Relaxed structures from a DFT study of Ni on Ti's site in Pb2ZrTiO6 (R3m)

They can include metastable forms and reference structures, such as a clean host or a free molecule. Learned potentials proposed many of the starting structures, and made any amorphous part.

A periodic cell (NiO78Pb26Ti12Zr13, charge -2, atomic moments summing to 2 μB), relaxed in r2SCAN:
130
Lattice="11.4679 -3.3105 4.7477 8.6009 1.6552 -9.4954 2.867 8.2762 9.4954" pbc="T T T"
Pb 8.602 1.657 -9.461
O 9.99 2.461 -7.641
Ni 8.601 1.662 -6.328
O 7.098 0.774 -5.258
O 10.107 0.785 -5.264
O 12.93 0.825 -5.299
O 15.773 0.84 -5.339
O 8.597 3.412 -5.269
Pb 11.295 3.216 -4.812
Zr 11.465 -0.002 -3.864
Zr 17.18 0.027 -3.889
Zr 8.603 4.974 -3.865
O 13 -0.884 -2.869
O 15.678 -0.867 -2.871
O 18.67 -0.861 -2.894
O 5.738 1.756 -2.855
O 11.464 1.755 -2.858
O 17.202 1.775 -2.873
O 7.081 4.097 -2.86
O 10.116 4.091 -2.86
O 12.805 4.082 -2.861
Pb 8.601 1.654 -2.443
Pb 14.334 1.665 -2.429
Pb 11.475 6.627 -2.438
Ti 14.34 -1.656 -1.497
Ti 5.735 3.326 -1.504
Ti 11.478 3.307 -1.507
Ti 17.207 3.32 -1.506
O 2.875 0.006 -0.582
O 8.592 0.001 -0.576
O 14.315 0.012 -0.583
O 4.305 2.487 -0.582
O 7.177 2.491 -0.577
O 10.031 2.475 -0.581
O 12.902 2.482 -0.568
O 15.749 2.508 -0.589
O 18.622 2.532 -0.552
O 11.466 4.965 -0.583
O 17.18 4.984 -0.58
O 10.027 7.444 -0.576
O 12.894 7.434 -0.583
Pb 17.363 -0.088 -0.06
Pb 5.749 -0.006 -0.026
Pb 11.491 0.01 -0.028
Pb 14.355 4.943 -0.029
Pb 8.588 4.956 -0.021
Zr 14.373 1.637 0.871
Zr 2.887 1.68 0.863
Zr 8.606 1.654 0.867
Zr 11.469 6.593 0.864
Zr 17.182 6.632 0.885
O 11.476 -1.548 1.87
O 4.393 0.78 1.87
O 7.087 0.781 1.859
O 10.13 0.782 1.866
O 12.829 0.777 1.864
O 15.866 0.774 1.885
O 2.863 3.428 1.878
O 8.603 3.401 1.865
O 14.349 3.395 1.865
O 20.064 3.443 1.879
O 7.238 5.703 1.873
O 9.942 5.735 1.876
O 12.99 5.726 1.878
O 15.693 5.706 1.875
O 18.709 5.752 1.869
O 11.47 8.327 1.858
Pb 8.595 -1.65 2.304
Pb 14.339 -1.647 2.307
Pb 5.75 3.329 2.317
Pb 11.48 3.305 2.321
Pb 17.191 3.319 2.318
Pb 8.756 8.381 2.349
Pb 14.187 8.368 2.352
Ti 5.719 0.005 3.243
Ti 11.472 0.009 3.248
Ti 20.066 4.97 3.245
Ti 8.601 4.975 3.253
Ti 14.337 4.97 3.25
O 10.031 -0.817 4.163
O 12.917 -0.813 4.162
O 5.745 1.666 4.156
O 11.475 1.661 4.172
O 17.211 1.664 4.18
O 7.165 4.124 4.172
O 10.032 4.11 4.158
O 12.909 4.107 4.162
O 15.772 4.122 4.174
O 18.625 4.143 4.172
O 4.315 4.166 4.157
O 8.575 6.589 4.208
O 14.357 6.591 4.201
O 20.051 6.637 4.161
Pb 8.6 1.702 4.712
Pb 14.325 1.7 4.723
Pb 5.739 6.61 4.718
Pb 17.186 6.626 4.725
Pb 11.46 6.823 4.685
Zr 5.693 3.292 5.613
Zr 11.466 3.345 5.63
Zr 17.217 3.325 5.636
Zr 8.595 8.278 5.632
O 7.234 2.438 6.606
O 15.686 2.45 6.614
O 9.919 2.485 6.613
O 13.004 2.479 6.617
O 5.713 5.054 6.613
O 11.464 5.07 6.643
O 17.173 5.072 6.627
O 4.374 7.393 6.624
O 7.052 7.383 6.624
O 10.111 7.394 6.644
O 12.809 7.401 6.642
Pb 11.469 -0.14 7.102
Pb 8.597 4.957 7.056
Pb 14.338 4.969 7.065
Ti 14.327 1.666 7.994
Ti 5.731 6.622 7.992
Ti 11.462 6.609 7.993
O 12.906 0.878 8.944
O 14.342 3.331 8.921
O 7.162 5.791 8.92
O 10.021 5.789 8.925
O 12.896 5.791 8.933
O 15.755 5.807 8.93
O 18.606 5.794 8.951
Pb 11.455 3.314 9.466
Zr 14.335 4.972 10.375
O 12.808 4.103 11.369
O 8.628 6.73 11.362

A periodic cell (NiO78Pb26Ti12Zr13), relaxed in r2SCAN with forces of up to 0.10 eV/Å left:
130
Lattice="11.4679 -3.3105 4.7477 8.6009 1.6552 -9.4954 2.867 8.2762 9.4954" pbc="T T T"
O 9.955 2.411 -7.587
Ni 8.622 1.661 -6.427
O 9.989 0.844 -5.385
O 12.905 0.848 -5.359
O 7.237 0.862 -5.389
O 8.647 3.256 -5.383
O 15.794 0.82 -5.324
Pb 11.367 3.27 -4.858
Zr 11.5 0.015 -3.914
Zr 17.223 0.013 -3.905
Zr 8.614 4.966 -3.908
O 15.723 -0.883 -2.907
O 18.781 -0.871 -2.855
O 13.008 -0.845 -2.92
O 5.741 1.766 -2.899
O 11.454 1.765 -2.906
O 17.25 1.753 -2.904
O 7.093 4.091 -2.904
O 10.131 4.095 -2.903
O 12.827 4.104 -2.881
Pb 8.66 1.652 -2.507
Pb 14.357 1.686 -2.459
Pb 11.491 6.626 -2.472
Ti 14.36 -1.649 -1.53
Ti 5.753 3.313 -1.528
Ti 11.491 3.328 -1.535
Ti 17.228 3.321 -1.534
O 2.882 0.003 -0.593
O 8.627 0.01 -0.607
O 14.348 0.01 -0.614
O 4.303 2.476 -0.582
O 7.174 2.495 -0.589
O 10.052 2.498 -0.603
O 12.917 2.488 -0.609
O 15.785 2.495 -0.608
O 18.659 2.469 -0.607
O 11.48 4.995 -0.582
O 17.228 4.969 -0.599
O 10.079 7.487 -0.596
O 12.918 7.479 -0.595
Pb 5.763 0.004 -0.062
Pb 11.484 0.001 -0.063
Pb 17.288 -0.032 -0.09
Pb 8.609 4.963 -0.058
Pb 14.368 4.976 -0.057
Zr 2.881 1.655 0.85
Zr 8.624 1.663 0.834
Zr 14.368 1.651 0.845
Zr 11.485 6.636 0.845
O 11.479 -1.562 1.847
O 4.402 0.781 1.845
O 7.108 0.775 1.844
O 12.839 0.77 1.846
O 15.87 0.779 1.85
O 2.879 3.406 1.845
O 8.628 3.418 1.839
O 14.35 3.418 1.834
O 20.102 3.393 1.844
O 7.266 5.737 1.842
O 15.712 5.736 1.844
O 18.754 5.746 1.846
O 9.974 5.766 1.847
O 13.005 5.77 1.841
O 10.128 0.763 1.851
O 11.484 8.418 1.892
Pb 8.658 -1.622 2.272
Pb 14.378 -1.647 2.278
Pb 5.755 3.324 2.283
Pb 11.494 3.322 2.286
Pb 17.212 3.303 2.285
Pb 8.676 8.326 2.289
Pb 14.291 8.325 2.285
Ti 5.76 0.007 3.218
Ti 11.499 0.012 3.217
Ti 8.624 4.978 3.215
Ti 14.354 4.975 3.213
Ti 20.09 4.978 3.214
O 5.778 1.664 4.138
O 11.493 1.659 4.142
O 17.224 1.668 4.141
O 4.325 4.149 4.138
O 10.046 4.127 4.135
O 12.924 4.132 4.131
O 18.659 4.148 4.138
O 15.791 4.154 4.144
O 8.612 6.641 4.143
O 14.34 6.638 4.144
O 10.067 -0.847 4.152
O 12.912 -0.848 4.159
O 7.184 4.162 4.153
O 20.136 6.622 4.162
Pb 11.51 6.771 4.631
Pb 8.625 1.689 4.685
Pb 14.349 1.665 4.69
Pb 5.793 6.61 4.681
Pb 17.226 6.62 4.686
Zr 5.728 3.302 5.593
Zr 11.489 3.344 5.599
Zr 17.226 3.32 5.6
Zr 8.642 8.297 5.582
O 7.262 2.421 6.587
O 15.705 2.434 6.586
O 9.951 2.472 6.588
O 13.021 2.462 6.585
O 5.753 5.073 6.588
O 11.499 5.077 6.609
O 17.205 5.082 6.585
O 4.419 7.411 6.598
O 7.129 7.421 6.583
O 10.152 7.421 6.584
O 12.834 7.431 6.582
Pb 11.473 -0.073 7.036
Pb 8.635 4.974 7.032
Pb 14.336 4.958 7.022
Ti 14.349 1.656 7.962
Ti 5.76 6.624 7.963
Ti 11.492 6.625 7.952
O 12.923 0.814 8.894
O 14.342 3.315 8.891
O 7.192 5.798 8.892
O 10.05 5.804 8.886
O 12.926 5.802 8.891
O 15.787 5.809 8.887
O 18.668 5.81 8.887
Pb 11.5 3.319 9.426
Zr 14.372 4.968 10.333
Zr 8.625 4.978 10.352
O 12.849 4.083 11.334
O 8.638 6.728 11.349
Pb 14.33 4.972 14.124

A periodic cell (NiO78Pb26Ti12Zr13, charge +2), relaxed in r2SCAN:
130
Lattice="11.4679 -3.3105 4.7477 8.6009 1.6552 -9.4954 2.867 8.2762 9.4954" pbc="T T T"
O 9.907 2.484 -7.643
Ni 8.593 1.785 -6.559
O 8.604 3.341 -5.482
O 15.715 0.786 -5.311
O 12.756 0.871 -5.345
O 7.874 0.836 -5.135
O 9.322 0.833 -5.146
Pb 11.489 3.266 -4.77
Zr 17.182 -0.015 -3.892
Zr 8.6 4.901 -3.926
Zr 11.553 -0.112 -3.81
O 15.671 -0.867 -2.891
O 18.753 -0.811 -2.893
O 5.783 1.729 -2.911
O 11.395 1.707 -2.904
O 17.196 1.748 -2.896
O 12.799 4.045 -2.896
O 7.069 4.097 -2.876
O 10.109 4.074 -2.877
O 12.993 -0.957 -2.833
Pb 8.628 1.603 -2.449
Pb 14.373 1.67 -2.437
Pb 11.43 6.568 -2.438
Ti 14.392 -1.678 -1.478
Ti 5.746 3.253 -1.526
Ti 11.449 3.297 -1.5
Ti 17.201 3.28 -1.507
O 2.811 -0.014 -0.568
O 8.616 -0.02 -0.568
O 14.371 -0.037 -0.559
O 15.761 2.446 -0.586
O 4.269 2.467 -0.598
O 12.896 2.458 -0.59
O 18.624 2.486 -0.579
O 11.464 4.962 -0.565
O 17.171 4.953 -0.575
O 10.028 7.426 -0.584
O 12.881 7.438 -0.558
O 7.133 2.454 -0.545
O 10.027 2.489 -0.544
Pb 5.758 -0.047 -0.053
Pb 8.669 4.927 -0.058
Pb 11.445 -0.003 -0.041
Pb 17.153 -0.005 -0.042
Pb 14.28 4.971 -0.044
Zr 2.878 1.625 0.848
Zr 17.233 6.572 0.843
Zr 8.583 1.639 0.882
Zr 14.321 1.656 0.876
Zr 11.459 6.686 0.901
O 15.849 0.755 1.849
O 20.048 3.355 1.841
O 11.448 8.495 1.844
O 11.469 -1.578 1.865
O 7.092 0.7 1.886
O 4.41 0.811 1.855
O 10.117 0.757 1.857
O 12.818 0.76 1.871
O 2.875 3.402 1.852
O 8.585 3.401 1.889
O 14.347 3.418 1.882
O 9.969 5.721 1.859
O 12.95 5.735 1.865
O 18.714 5.716 1.875
O 7.3 5.804 1.866
O 15.621 5.833 1.868
Pb 8.393 8.078 2.178
Pb 14.546 8.094 2.181
Pb 8.616 -1.64 2.289
Pb 14.283 -1.64 2.291
Pb 17.274 3.2 2.275
Pb 5.695 3.255 2.302
Pb 11.459 3.345 2.285
Ti 5.702 -0.02 3.246
Ti 11.454 0.008 3.231
Ti 8.594 4.937 3.248
Ti 14.333 4.943 3.248
Ti 20.07 4.948 3.219
O 10.003 -0.838 4.138
O 8.672 6.658 4.148
O 14.257 6.667 4.145
O 12.887 -0.832 4.162
O 5.716 1.637 4.162
O 11.457 1.649 4.17
O 17.183 1.636 4.15
O 4.306 4.123 4.164
O 7.167 4.142 4.182
O 10.042 4.144 4.175
O 12.886 4.149 4.177
O 18.634 4.127 4.156
O 15.768 4.188 4.197
O 20.053 6.596 4.173
Pb 8.588 1.638 4.708
Pb 14.315 1.595 4.691
Pb 11.465 6.446 4.672
Pb 5.598 6.548 4.683
Pb 17.302 6.506 4.678
Zr 17.178 3.245 5.583
Zr 5.724 3.296 5.626
Zr 11.463 3.258 5.627
Zr 8.531 8.182 5.674
O 7.22 2.396 6.621
O 15.697 2.416 6.626
O 9.904 2.459 6.618
O 13.014 2.451 6.621
O 5.709 5.044 6.63
O 11.458 5.022 6.634
O 17.34 5.022 6.608
O 4.365 7.366 6.621
O 7.061 7.394 6.646
O 10.117 7.378 6.618
O 12.802 7.383 6.599
Pb 11.45 -0.072 6.998
Pb 8.618 4.894 7.053
Pb 14.319 4.879 7.066
Ti 14.315 1.608 7.978
Ti 5.707 6.592 8.002
Ti 11.475 6.609 7.967
O 12.891 0.842 8.92
O 14.368 3.289 8.915
O 15.869 5.711 8.939
O 7.14 5.786 8.933
O 10.024 5.8 8.931
O 12.929 5.78 8.895
O 18.808 5.838 8.884
Pb 11.492 3.234 9.438
Zr 14.327 4.95 10.355
O 12.807 4.06 11.353
O 8.485 6.686 11.376
Pb 14.35 4.97 14.082

A periodic cell (NiO78Pb26Ti12Zr13, charge -4), relaxed in r2SCAN:
130
Lattice="11.4679 -3.3105 4.7477 8.6009 1.6552 -9.4954 2.867 8.2762 9.4954" pbc="T T T"
O 10.03 2.464 -7.783
O 6.732 1.05 -5.322
O 10.385 1.024 -5.262
O 13.018 0.829 -5.188
Ni 8.556 1.084 -5.177
O 8.494 3.405 -5.202
Pb 11.366 3.216 -4.793
Zr 17.109 0.084 -3.917
Zr 11.502 -0.052 -3.833
Zr 8.616 4.974 -3.847
O 18.65 -0.863 -3.058
O 13.047 -0.873 -2.869
O 12.829 4.031 -2.874
O 15.746 -0.951 -2.815
O 5.776 1.726 -2.805
O 11.441 1.71 -2.785
O 17.218 1.741 -2.791
O 10.101 4.026 -2.839
O 7.081 4.097 -2.82
Pb 8.631 1.552 -2.588
Pb 14.308 1.725 -2.403
Pb 11.471 6.637 -2.431
Ti 14.341 -1.686 -1.455
Ti 5.79 3.32 -1.495
Ti 11.453 3.272 -1.484
Ti 17.25 3.295 -1.479
O 2.913 0.002 -0.598
O 14.3 0.002 -0.563
O 4.331 2.47 -0.592
O 12.932 2.507 -0.56
O 15.727 2.537 -0.571
O 11.48 4.981 -0.637
O 17.132 4.994 -0.572
O 12.894 7.44 -0.568
O 8.557 -0.06 -0.492
O 7.151 2.562 -0.463
O 10.011 7.439 -0.542
O 10.107 2.527 -0.431
O 18.592 2.595 -0.434
Pb 17.381 -0.063 -0.078
Pb 5.793 -0.057 -0.014
Pb 11.501 -0.015 -0.007
Pb 8.565 4.884 -0.006
Pb 14.399 4.87 -0.027
Pb 11.476 9.897 0.041
Zr 2.971 1.74 0.826
Zr 8.608 1.634 0.861
Zr 14.384 1.616 0.889
Zr 11.478 6.508 0.858
Zr 17.154 6.62 0.918
O 11.477 8.267 1.805
O 11.485 -1.546 1.875
O 4.359 0.721 1.9
O 7.075 0.782 1.864
O 10.109 0.764 1.908
O 12.795 0.809 1.861
O 15.836 0.757 1.937
O 2.882 3.41 1.928
O 8.562 3.367 1.912
O 14.371 3.375 1.884
O 20.081 3.427 1.93
O 9.964 5.648 1.88
O 7.242 5.683 1.913
O 12.974 5.664 1.906
O 15.684 5.69 1.922
O 18.691 5.707 1.86
Pb 8.929 8.574 2.178
Pb 13.957 8.574 2.231
Pb 14.377 -1.65 2.304
Pb 8.577 -1.623 2.296
Pb 11.482 3.249 2.346
Pb 5.837 3.348 2.326
Pb 17.174 3.309 2.341
Ti 5.679 0.003 3.26
Ti 11.469 -0.008 3.275
Ti 8.636 4.997 3.273
Ti 14.321 4.992 3.273
Ti 20.064 4.955 3.262
O 7.193 -0.793 4.14
O 12.949 -0.804 4.146
O 5.748 1.685 4.144
O 10.034 -0.832 4.167
O 11.473 1.629 4.21
O 17.21 1.681 4.196
O 10.01 4.024 4.188
O 12.945 4.017 4.193
O 7.199 4.131 4.205
O 15.765 4.133 4.205
O 4.344 4.198 4.171
O 18.605 4.157 4.199
O 8.715 6.591 4.232
O 19.98 6.63 4.156
O 14.264 6.582 4.253
Pb 8.598 1.782 4.711
Pb 14.332 1.77 4.724
Pb 5.699 6.632 4.723
Pb 17.21 6.587 4.745
Pb 11.452 6.758 4.672
Zr 5.694 3.303 5.623
Zr 11.47 3.311 5.673
Zr 17.234 3.32 5.664
Zr 8.579 8.25 5.65
O 7.221 2.414 6.599
O 9.895 2.482 6.645
O 13.019 2.46 6.646
O 15.685 2.459 6.618
O 5.701 5.041 6.647
O 7.064 7.337 6.633
O 4.382 7.385 6.615
O 17.152 5.063 6.656
O 10.096 7.348 6.68
O 12.815 7.389 6.697
O 11.47 4.983 6.765
Pb 11.467 -0.609 7.037
Pb 8.61 4.95 7.092
Pb 14.32 4.904 7.09
Ti 14.303 1.618 8.02
Ti 5.737 6.611 8.013
Ti 11.458 6.583 8.021
O 14.35 3.329 8.93
O 15.679 5.83 8.92
O 12.964 0.859 9.047
O 7.158 5.795 8.955
O 9.994 5.773 8.964
O 12.864 5.766 8.992
O 18.44 5.716 9.095
Pb 11.427 3.296 9.48
Zr 14.316 4.966 10.393
O 12.804 4.086 11.401
O 8.657 6.716 11.389

A periodic cell (NiO78Pb26Ti12Zr13, charge -3, atomic moments summing to 1 μB), relaxed in r2SCAN:
130
Lattice="11.4679 -3.3105 4.7477 8.6009 1.6552 -9.4954 2.867 8.2762 9.4954" pbc="T T T"
Pb 8.609 1.643 -9.435
O 10.018 2.492 -7.763
O 6.796 1.019 -5.285
O 10.412 0.992 -5.291
Ni 8.619 1.439 -5.293
O 13.073 0.79 -5.192
O 8.479 3.4 -5.207
Pb 11.418 3.251 -4.771
Zr 17.109 0.072 -3.912
Zr 11.512 -0.041 -3.844
Zr 8.606 4.985 -3.846
O 18.649 -0.84 -3.028
O 13.037 -0.872 -2.851
O 12.816 4.067 -2.871
O 15.718 -0.913 -2.825
O 5.726 1.748 -2.816
O 11.477 1.731 -2.808
O 17.216 1.773 -2.823
O 10.091 4.029 -2.846
O 7.067 4.111 -2.831
Pb 8.659 1.541 -2.551
Pb 14.294 1.716 -2.405
Pb 11.469 6.673 -2.426
Ti 14.34 -1.67 -1.46
Ti 5.801 3.329 -1.495
Ti 11.452 3.294 -1.487
Ti 17.241 3.289 -1.473
O 2.904 0.016 -0.582
O 14.293 0.016 -0.558
O 4.337 2.492 -0.572
O 12.926 2.518 -0.563
O 15.731 2.533 -0.565
O 11.454 4.983 -0.616
O 17.12 4.996 -0.57
O 12.885 7.451 -0.572
O 8.564 -0.075 -0.48
O 7.17 2.541 -0.501
O 10.096 2.494 -0.476
O 10.007 7.456 -0.542
O 18.593 2.585 -0.449
Pb 17.312 -0.07 -0.051
Pb 5.785 -0.025 -0.017
Pb 11.517 0.007 -0.013
Pb 8.599 4.931 -0.006
Pb 14.393 4.895 -0.021
Zr 2.964 1.74 0.834
Zr 14.374 1.638 0.892
Zr 8.621 1.655 0.87
Zr 11.49 6.544 0.865
Zr 17.164 6.629 0.908
O 18.71 5.723 1.841
O 11.468 8.287 1.84
O 11.47 -1.539 1.876
O 4.351 0.712 1.909
O 7.061 0.833 1.851
O 10.107 0.772 1.911
O 12.79 0.813 1.853
O 15.824 0.774 1.939
O 2.888 3.437 1.907
O 8.605 3.388 1.907
O 14.348 3.392 1.89
O 20.075 3.427 1.931
O 7.247 5.685 1.908
O 9.957 5.696 1.877
O 12.994 5.705 1.898
O 15.71 5.694 1.925
Pb 8.968 8.551 2.224
Pb 13.998 8.558 2.22
Pb 8.585 -1.604 2.292
Pb 14.406 -1.631 2.302
Pb 11.492 3.264 2.336
Pb 17.18 3.315 2.34
Pb 5.847 3.366 2.32
Ti 5.693 0.012 3.254
Ti 11.474 -0.012 3.268
Ti 8.641 5.012 3.273
Ti 14.331 4.999 3.272
Ti 20.066 4.98 3.262
O 7.245 -0.731 4.126
O 19.99 6.654 4.148
O 10.059 -0.818 4.185
O 12.951 -0.778 4.151
O 5.752 1.682 4.161
O 11.476 1.669 4.194
O 17.203 1.679 4.203
O 7.208 4.12 4.197
O 10.071 4.142 4.189
O 12.899 4.12 4.193
O 15.755 4.117 4.208
O 4.348 4.183 4.17
O 18.606 4.166 4.189
O 8.671 6.6 4.242
O 14.313 6.579 4.264
Pb 8.542 1.729 4.717
Pb 14.408 1.743 4.729
Pb 17.183 6.607 4.745
Pb 5.7 6.651 4.726
Pb 11.464 6.513 4.775
Zr 5.695 3.324 5.623
Zr 11.473 3.239 5.659
Zr 17.25 3.335 5.661
Zr 8.566 8.253 5.651
O 7.219 2.431 6.602
O 15.704 2.466 6.621
O 5.717 5.056 6.648
O 11.466 5.069 6.587
O 4.376 7.396 6.621
O 10.135 7.441 6.648
O 9.897 2.518 6.665
O 13.03 2.496 6.668
O 17.138 5.067 6.664
O 7.051 7.365 6.653
O 12.803 7.453 6.678
Pb 11.461 -0.566 7.021
Pb 8.57 4.894 7.076
Pb 14.368 4.88 7.08
Ti 14.311 1.623 8.025
Ti 5.742 6.633 8.018
Ti 11.461 6.6 8.027
O 14.382 3.323 8.94
O 12.851 5.728 8.943
O 10.003 5.755 8.901
O 15.69 5.833 8.932
O 12.965 0.848 9.037
O 7.153 5.799 8.963
O 18.459 5.749 9.083
Pb 11.44 3.303 9.487
Zr 14.325 4.977 10.388
O 12.816 4.076 11.387
O 8.714 6.73 11.374

A periodic cell (NiO78Pb26Ti12Zr13, charge -1, atomic moments summing to 1 μB), relaxed in r2SCAN:
130
Lattice="11.4679 -3.3105 4.7477 8.6009 1.6552 -9.4954 2.867 8.2762 9.4954" pbc="T T T"
O 10.031 2.472 -7.688
Ni 8.644 1.661 -6.375
O 7.17 0.7 -5.271
O 10.039 0.845 -5.347
O 12.928 0.842 -5.321
O 15.808 0.807 -5.299
O 8.707 3.294 -5.326
Pb 11.333 3.238 -4.842
Zr 11.508 0.008 -3.884
Zr 17.276 -0.001 -3.865
Zr 8.635 4.975 -3.892
O 13.005 -0.859 -2.881
O 15.734 -0.882 -2.882
O 17.232 1.742 -2.873
O 5.753 1.766 -2.856
O 11.454 1.763 -2.885
O 7.129 4.078 -2.886
O 10.141 4.097 -2.869
O 12.836 4.095 -2.853
O 18.769 -0.889 -2.783
Pb 8.68 1.71 -2.466
Pb 14.437 1.688 -2.449
Pb 11.514 6.626 -2.439
Ti 14.365 -1.646 -1.504
Ti 5.78 3.332 -1.511
Ti 11.52 3.324 -1.517
Ti 17.261 3.322 -1.518
O 2.895 0.016 -0.593
O 8.628 0.014 -0.581
O 14.378 0.01 -0.584
O 4.342 2.503 -0.596
O 7.214 2.515 -0.573
O 10.072 2.489 -0.581
O 12.938 2.483 -0.587
O 15.804 2.493 -0.59
O 18.672 2.473 -0.582
O 11.508 4.985 -0.556
O 17.263 4.968 -0.577
O 10.068 7.455 -0.566
O 12.918 7.483 -0.563
Pb 0.14 0.016 -0.045
Pb 5.82 -0.025 -0.025
Pb 11.509 0.009 -0.038
Pb 17.286 -0.021 -0.047
Pb 8.618 4.955 -0.03
Pb 14.374 4.979 -0.033
Zr 2.962 1.686 0.851
Zr 8.648 1.656 0.862
Zr 14.386 1.664 0.861
Zr 11.487 6.634 0.871
O 11.512 -1.549 1.868
O 4.45 0.783 1.869
O 7.141 0.769 1.872
O 10.162 0.777 1.872
O 12.857 0.785 1.856
O 15.907 0.796 1.854
O 2.901 3.43 1.865
O 8.641 3.412 1.857
O 14.357 3.421 1.856
O 20.107 3.407 1.867
O 7.272 5.719 1.865
O 15.727 5.723 1.87
O 18.755 5.747 1.875
O 9.986 5.767 1.905
O 13.025 5.772 1.859
O 11.526 8.394 1.914
Pb 8.633 -1.642 2.321
Pb 14.378 -1.641 2.294
Pb 5.803 3.328 2.318
Pb 11.505 3.316 2.318
Pb 17.226 3.338 2.307
Pb 14.267 8.341 2.31
Pb 8.71 8.356 2.363
Ti 11.519 0.01 3.245
Ti 14.364 4.988 3.243
Ti 20.11 4.974 3.244
Ti 5.77 0.001 3.252
Ti 8.634 4.981 3.253
O 10.092 -0.846 4.19
O 12.958 -0.816 4.154
O 5.789 1.655 4.165
O 11.511 1.66 4.163
O 17.252 1.681 4.159
O 7.19 4.115 4.167
O 10.047 4.101 4.168
O 12.937 4.128 4.158
O 15.792 4.145 4.17
O 4.35 4.165 4.158
O 18.658 4.156 4.162
O 8.568 6.588 4.213
O 14.356 6.64 4.164
O 20.101 6.622 4.185
Pb 11.478 6.896 4.618
Pb 8.641 1.694 4.709
Pb 14.351 1.701 4.706
Pb 5.794 6.605 4.71
Pb 17.276 6.645 4.714
Zr 5.736 3.296 5.621
Zr 17.247 3.332 5.625
Zr 11.506 3.361 5.625
Zr 8.635 8.299 5.638
O 7.265 2.412 6.611
O 9.961 2.454 6.603
O 13.035 2.465 6.606
O 15.716 2.457 6.609
O 5.739 5.06 6.622
O 17.217 5.085 6.616
O 4.405 7.398 6.624
O 7.084 7.395 6.623
O 10.118 7.363 6.646
O 12.822 7.421 6.599
O 11.486 5.047 6.686
Pb 8.702 5.004 7.046
Pb 11.56 -0.115 7.065
Pb 14.37 4.965 7.055
Ti 14.375 1.665 7.983
Ti 5.782 6.624 7.981
Ti 11.511 6.63 7.975
O 12.942 0.835 8.915
O 14.358 3.327 8.912
O 7.201 5.798 8.927
O 10.064 5.813 8.943
O 12.947 5.815 8.92
O 15.796 5.809 8.919
O 18.653 5.805 8.931
Pb 11.501 3.332 9.457
Zr 8.63 4.971 10.374
Zr 14.374 4.972 10.369
O 12.845 4.1 11.366
O 8.67 6.721 11.376

A periodic cell (NiO78Pb26Ti12Zr13, charge +1, atomic moments summing to 0.9 μB), relaxed in r2SCAN:
130
Lattice="11.4679 -3.3105 4.7477 8.6009 1.6552 -9.4954 2.867 8.2762 9.4954" pbc="T T T"
O 9.964 2.399 -7.58
Ni 8.635 1.652 -6.416
O 10.006 0.843 -5.379
O 7.251 0.859 -5.373
O 8.676 3.244 -5.373
O 12.912 0.841 -5.345
O 15.805 0.808 -5.31
Pb 11.342 3.241 -4.852
Zr 11.519 -0.003 -3.894
Zr 17.238 0.002 -3.888
Zr 8.617 4.964 -3.892
O 13.024 -0.852 -2.899
O 15.738 -0.901 -2.895
O 17.254 1.746 -2.891
O 5.746 1.755 -2.886
O 11.455 1.758 -2.9
O 7.105 4.075 -2.893
O 10.138 4.084 -2.892
O 12.834 4.092 -2.86
O 18.795 -0.877 -2.836
Pb 8.678 1.645 -2.487
Pb 11.5 6.616 -2.455
Pb 14.377 1.681 -2.442
Ti 14.37 -1.661 -1.514
Ti 5.765 3.303 -1.516
Ti 11.5 3.318 -1.523
Ti 17.235 3.315 -1.52
O 2.893 -0.007 -0.581
O 8.64 0 -0.594
O 14.37 -0.001 -0.599
O 4.314 2.471 -0.568
O 7.187 2.484 -0.58
O 10.061 2.487 -0.589
O 12.925 2.468 -0.599
O 15.793 2.486 -0.595
O 18.669 2.453 -0.599
O 11.487 4.984 -0.568
O 17.237 4.961 -0.586
O 10.086 7.474 -0.584
O 12.926 7.468 -0.58
Pb 17.288 -0.039 -0.072
Pb 5.774 -0.005 -0.043
Pb 11.495 -0.005 -0.048
Pb 8.622 4.95 -0.044
Pb 14.377 4.968 -0.039
Zr 8.632 1.651 0.85
Zr 2.893 1.644 0.86
Zr 14.372 1.64 0.859
Zr 11.488 6.626 0.859
O 14.355 3.409 1.848
O 11.486 -1.57 1.857
O 4.412 0.774 1.862
O 7.118 0.763 1.858
O 10.14 0.754 1.862
O 12.848 0.758 1.861
O 15.879 0.769 1.863
O 2.88 3.397 1.857
O 8.638 3.409 1.852
O 20.106 3.385 1.859
O 7.275 5.72 1.855
O 15.721 5.723 1.859
O 18.765 5.74 1.859
O 9.979 5.756 1.862
O 13.015 5.763 1.854
O 11.489 8.41 1.907
Pb 14.394 -1.658 2.296
Pb 8.667 -1.628 2.288
Pb 5.774 3.313 2.303
Pb 11.502 3.318 2.304
Pb 17.221 3.3 2.3
Pb 8.698 8.325 2.307
Pb 14.302 8.314 2.304
Ti 5.767 -0.006 3.234
Ti 11.508 0.001 3.234
Ti 8.63 4.969 3.234
Ti 14.362 4.965 3.229
Ti 20.099 4.969 3.23
O 4.337 4.139 4.149
O 10.057 4.116 4.146
O 12.931 4.126 4.144
O 10.079 -0.859 4.167
O 12.921 -0.859 4.172
O 11.504 1.65 4.157
O 5.795 1.654 4.151
O 17.233 1.66 4.15
O 7.196 4.148 4.168
O 15.797 4.139 4.156
O 18.663 4.146 4.154
O 8.627 6.634 4.152
O 14.341 6.633 4.154
O 20.138 6.614 4.172
Pb 8.628 1.685 4.703
Pb 14.355 1.66 4.705
Pb 5.811 6.596 4.698
Pb 17.255 6.605 4.703
Pb 11.531 6.763 4.656
Zr 5.726 3.288 5.607
Zr 11.493 3.333 5.61
Zr 17.234 3.307 5.614
Zr 8.648 8.282 5.596
O 7.266 2.407 6.601
O 15.711 2.423 6.599
O 9.959 2.46 6.603
O 13.027 2.452 6.6
O 5.762 5.062 6.602
O 11.511 5.071 6.614
O 17.211 5.07 6.599
O 4.432 7.4 6.608
O 7.139 7.407 6.6
O 10.163 7.411 6.597
O 12.845 7.42 6.594
Pb 14.353 4.936 7.039
Pb 8.642 4.969 7.045
Pb 11.485 -0.079 7.054
Ti 14.357 1.641 7.977
Ti 5.763 6.612 7.98
Ti 11.501 6.615 7.967
O 12.93 0.806 8.906
O 14.352 3.305 8.9
O 7.201 5.783 8.904
O 10.061 5.795 8.9
O 12.937 5.789 8.901
O 15.802 5.795 8.903
O 18.683 5.801 8.902
Pb 11.515 3.323 9.446
Zr 14.382 4.958 10.348
Zr 8.631 4.967 10.368
O 12.857 4.072 11.345
O 8.646 6.719 11.362
Pb 14.351 4.967 14.138
